Calculated properties

According to PBE, Fe2CoAs3 [No. 6] has a largest local magnetic moment (spin contribution) of 0.990 Bohr magnetons. At the PBE level, Ti3V2Si3 [P63/mcm] shows a largest local magnetic moment (spin contribution) of 0.000 Bohr magnetons. According to LDA, BaMn2Bi2 [No. 139] has a largest local magnetic moment (spin contribution) of 3.668 Bohr magnetons. In experiments on it, the ordered moment is 3.83 μB (ThCr2Si2-type, single crystal, for Mn, 4 K, single-crystal neutron diffraction). According to r²SCAN, Li3AgV2F12 [No. 1] has a largest local magnetic moment (spin contribution) of 0.980 Bohr magnetons. According to r²SCAN, CsVBr3 [No. 194] ((10-10) biaxial strain, ε_∥ = +4.5%, ε_⊥ = 0) (remark: not the ground state) has a largest local magnetic moment (spin contribution) of 2.601 Bohr magnetons, a strain energy of 14.75 meV per atom and a mean biaxial stress (tension positive) of 1.426 GPa. Measurements on unstrained CsVBr3 (CsNiCl3 type, P63/mmc) find an ordered moment of 1.8 μB (for V, extrapolated to 0 K, neutron diffraction). According to PBE+U, K3Cr2O2F7 [No. 15] has a largest local magnetic moment (spin contribution) of 2.150 Bohr magnetons. At the rSCAN level, NaFeO2 [No. 12] shows a largest local magnetic moment (spin contribution) of 4.055 Bohr magnetons. Experiment gives NaFeO2 (β, Pna21) an ordered moment of 4.2 μB (for Fe, 290 K). At the r²SCAN level, FeCoTe3O8 [No. 5] shows a largest local magnetic moment (spin contribution) of 3.630 Bohr magnetons.